BAlAs2 (space group P3m1, trigonal) / DFT (PBE) / B0: 84 GPa
CdHgTe2 (space group P3m1, trigonal) / Stillinger-Weber (force field) / B0: 42 GPa
GeS (space group R3m) / DFT (PBE) / B0: 37 GPa; vs observed: GeS (alpha-SnS type, Pnma): bulk modulus = 40.7 GPa
SrCu2S2 (space group I4/mmm, tetragonal) / r2SCAN meta-GGA (remark: doubtful) / B0: 77 GPa
CsLiTa2O6 (space group P4/mmm, tetragonal) / SevenNet-l3i5 (machine-learned potential) / B0: 183 GPa
Cs3HBr2 (space group P-6m2, hexagonal) / DFT-LDA / B0: 15 GPa
Sc2SeTe2 (space group R3m, rhombohedral) / DFT-LDA / B0: 39 GPa
WGeSi (space group I4mm, tetragonal) / DFT (PBE) / B0: 193 GPa
Mg4GeSiO8 (space group P3m1) / PET-OMat-S (machine-learned potential) / B0: 108 GPa
PdAu3 (space group P-6m2, hexagonal) / DFT (PBEsol) / B0: 180 GPa
NbTiWSi6 (space group P2, monoclinic) / PET-OMAD-S (machine-learned potential) / B0: 170 GPa
Ag5CuSn2 (space group Pmm2) / PET-MAD-S 1.6 (machine-learned potential) / B0: 83 GPa
hcp Ag (space group P63/mmc) / EAM (force field) / B0: 105 GPa; vs observed: Ag (Fm-3m): bulk modulus = 101.2 GPa (single crystal, from literature single-crystal elastic constants)
Zr3PtS8 (space group R-3m, rhombohedral) / PET-MAD-S 1.6 (machine-learned potential) / B0: 42 GPa
spinel dicobalt titanate (space group Fd-3m, cubic) / PET-OMat-S (machine-learned potential) / B0: 164 GPa; vs observed: Co2TiO4 (alloy, Fd-3m): bulk modulus = 175.5 GPa (295 K, synchrotron X-ray diffraction in a diamond cell with neon)
PbZnSeTe (space group R3m, rhombohedral) / DFT-LDA / B0: 32 GPa
ZrMoSi2 (space group R-3m) / PET-MAD-S 1.6 (machine-learned potential) / B0: 136 GPa
aluminum orthoarsenate (space group I-4, tetragonal) / vdW-DF-C09 / B0: 25 GPa; vs observed: AlAsO4 (trigonal, P3121): bulk modulus = 36 GPa
Tl2MgZnH6 (space group Fm-3m, cubic) / PET-OMat-S (machine-learned potential) / B0: 44 GPa
Al4PAs2Sb (space group Pmm2, orthorhombic) / DFT (PBEsol) / B0: 70 GPa
hafnium germanate (space group Pc, monoclinic) / SevenNet-l3i5 (machine-learned potential) / B0: 197 GPa; vs observed: HfGeO4 (I41/a): bulk modulus = 242 GPa
Zn2HfO4 (space group Fd-3m, cubic) / SevenNet-0+D3(BJ) (machine-learned potential) / B0: 165 GPa
NbW2MoS8 (space group P3m1) / GFN1-xTB (tight binding) / B0: 58 GPa
AuCu3-type YSn3 (space group Pm-3m) / MACE-MPA-0 (machine-learned potential) / B0: 60 GPa